DFT results

At the PBEsol level, Ti4MoNi in P4/mmm shows a volume of 14.9 Å^3/atom.
At the r²SCAN level, hexagonal CuBa2LiP2 in P-6m2, No. 187 shows a volume of 24.4 Å^3/atom.
At the TPSS level, tetragonal Bi2Sb4O8BrCl in I4/mmm, No. 139 shows a volume of 16.6 Å^3/atom.
At the r²SCAN level, monoclinic Bi2Sc5Sb2Te in C2/m, No. 12 shows a volume of 26.2 Å^3/atom.
According to HSE06, rhombohedral Sr2AsAt in R-3m, No. 166 has a volume of 37.5 Å^3/atom.
According to HSE06, tetragonal Ca4GeSe5 in I4, No. 79 has a volume of 25.8 Å^3/atom.
According to PET-MAD-S 1.6 (machine-learned potential), monoclinic Zn5Au in P2_1/m, No. 11 (remark: doubtful) has a volume of 14.7 Å^3/atom.
As measured, In2Ag (I4/mcm) has a volume of 22.17 Å³/atom (diffraction). According to HSE03, phi-In2Ag in I4/mcm, No. 140 has a volume of 22.9 Å^3/atom.
At the r²SCAN level, Zr3Ti3CoS2 in P-62m shows a volume of 16.2 Å^3/atom.
At the PBEsol level, trigonal PbZr2SrBa2O9 in P-3m1, No. 164 shows a volume of 14.8 Å^3/atom.
At the EAM (force field) level, orthorhombic Ni5Ti in Cmmm, No. 65 shows a volume of 11.7 Å^3/atom.
According to PBEsol, hexagonal ZnRhY in P-62m, No. 189 has a volume of 18.3 Å^3/atom.
At the PBEsol level, rhombohedral Ga5NP3As in R3m, No. 160 shows a volume of 18.8 Å^3/atom.
At the r2SCAN+D3(BJ) level, monoclinic Pt2TaS3Se3 in Cm, No. 8 shows a volume of 20.6 Å^3/atom.
According to PET-OMAD-S (machine-learned potential), hexagonal Ti2ZrHf6 in P6/mmm, No. 191 has a volume of 20.6 Å^3/atom.
At the PBEsol level, orthorhombic WTaAs2 in Amm2, No. 38 shows a volume of 16.1 Å^3/atom.
According to HSE06, tetragonal TaZnNO2 in I4/mcm, No. 140 has a volume of 11.3 Å^3/atom.
At the r2SCAN+rVV10 level, monoclinic Ti2Hf3S5Se5 in Cm, No. 8 shows a volume of 22.8 Å^3/atom.
According to SCAN+rVV10, Hf2TiGe2 in P4/mbm has a volume of 17.4 Å^3/atom.
At the LDA level, orthorhombic In2Al2Mo2Sc in Imm2, No. 44 shows a volume of 17.5 Å^3/atom.
Experimentally, PbI2 (P3m1) has a volume of 41.84 Å³/atom (diffraction). According to rev-vdW-DF2, 6H-lead(II) iodide has a volume of 42.4 Å^3/atom.
According to PET-OMat-S (machine-learned potential), orthorhombic IrNiBaAs2 in F222, No. 22 has a volume of 21.3 Å^3/atom.
At the PET-OMAD-S (machine-learned potential) level, LaAgSi in Cmcm shows a volume of 22.4 Å^3/atom.
According to PBEsol, monoclinic Zn2CdMgTeSe3 in Pm, No. 6 has a volume of 26.2 Å^3/atom.